{"compound": "tetragonal AuGaGeSe₄", "space_group": "I4̄", "method": "PBE", "calculated energy gap [eV]": 0.56}
{"compound": "CdHg2S3", "space_group": "Imm2", "method": "RPBE", "calculated energy gap [eV]": 0.24}
{"compound": "tetragonal Rb₆BiAs", "space_group": "P4/mmm", "system": "P = 3 GPa", "method": "HSE06+D3(BJ)", "calculated energy gap [eV]": 1.15}
{"compound": "rhombohedral Co₃PtGeSi₃", "space_group": "R3", "system": "+2.4% equibiaxial strain in (0001)", "method": "PBE", "calculated energy gap [eV]": 0.00}
{"compound": "In4Al2P3Sb3", "space_group": "Cm", "method": "PBEsol", "remark": "doubtful: the gap is so narrow that the bands may be crossed or inverted", "calculated energy gap [eV]": 0.13}
{"compound": "orthorhombic ZrTiSi₄", "space_group": "Pmmn", "system": "(010)-plane biaxial strain: +3%, cell clamped out of plane", "method": "LDA", "calculated energy gap [eV]": 0.00}
{"compound": "rhombohedral HfSiO₄", "space_group": "R3̄m", "expt.": "HfSiO4 (amorphous): band gap 6.0 eV", "method": "vdW-DF", "calculated energy gap [eV]": 1.83}
{"compound": "trigonal Al₂NAs", "space_group": "P3m1", "system": "using the Al₂NP cell parameters", "method": "r2SCAN", "calculated energy gap [eV]": 0.00}
{"compound": "tetragonal LuCu₂Si₂", "space_group": "I4/mmm", "expt.": "band gap 0 eV (a metal, no gap)", "method": "PBE+SOC", "calculated energy gap [eV]": 0.00}
{"compound": "Sn3N4", "space_group": "P31c", "expt.": "Sn3N4 (Fd-3m): band gap 1.6 eV (powder, soft X-ray absorption and emission spectroscopy)", "method": "HSE06@PBE", "calculated energy gap [eV]": 1.44}
{"compound": "Ru2PtNiAl4", "space_group": "P4/mmm", "method": "revTPSS", "calculated energy gap [eV]": 0.00}
{"compound": "rhombohedral Li₂NbBiO₆", "space_group": "R3", "system": "-1% equibiaxial strain in (0001)", "method": "PBE", "calculated energy gap [eV]": 1.62}
{"compound": "monoclinic Ga₄AlP₅", "space_group": "Cm", "system": "-1% equibiaxial strain in (001)", "method": "HSE06@PBE", "calculated energy gap [eV]": 2.20}
{"compound": "tetragonal LiAgF₂", "space_group": "I4̄2d", "method": "r2SCAN", "calculated energy gap [eV]": 1.78}
{"compound": "CaCu5-type LaCo5", "space_group": "P6/mmm", "system": "-0.5% uniaxial strain along [1-100]", "method": "PBEsol", "calculated energy gap [eV]": 0.00}
{"compound": "tetragonal HgCl", "space_group": "I4/mmm", "system": "+2% equibiaxial strain in (100)", "expt.": "unstrained HgCl (I4/mmm): band gap 3.5 eV", "method": "HSE06@PBE", "calculated energy gap [eV]": 3.19}
{"compound": "monoclinic SbBr₃", "space_group": "C2/m", "method": "LDA", "calculated energy gap [eV]": 2.07}
{"compound": "tetragonal CdZn₄Se₅", "space_group": "I4̄m2", "system": "(001)-plane biaxial strain: +2.4%, cell clamped out of plane", "expt.": "Cd0.2Zn0.8Se (alloy, zincblende, F-43m): band gap 2.37 eV (film, 300 K, spectroscopic ellipsometry)", "method": "PBE", "calculated energy gap [eV]": 0.79}
{"compound": "orthorhombic CsPbBr₃", "system": "+1% axial strain in the [100] direction", "method": "PBE", "calculated energy gap [eV]": 2.90}
{"compound": "monoclinic Ta₃Nb₄N₇", "space_group": "C2/m", "system": "P = 6 GPa", "method": "r2SCAN", "calculated energy gap [eV]": 0.00}
{"compound": "YNbO4", "space_group": "Cmmm", "expt.": "YNbO4 (C2/c): optical gap 4.1 eV (absorbance spectrum)", "method": "GW (G0W0 from PBEsol)", "calculated energy gap [eV]": 3.84}
{"compound": "orthorhombic YScGaN₃", "space_group": "Imm2", "system": "P = 15 GPa", "method": "PBEsol", "calculated energy gap [eV]": 0.76}
{"compound": "4H-SiC", "system": "(0001)-plane biaxial strain: -3.6%, cell clamped out of plane", "expt.": "unstrained SiC (4H, P63mc): band gap 3.2 eV (indirect)", "method": "GW (G0W0 from PBE)", "calculated energy gap [eV]": 2.87}
{"compound": "rhombohedral Ga₃AlP₃As", "space_group": "R3m", "system": "-1.5% equibiaxial strain in (112̄0)", "method": "PW91", "calculated energy gap [eV]": 1.33}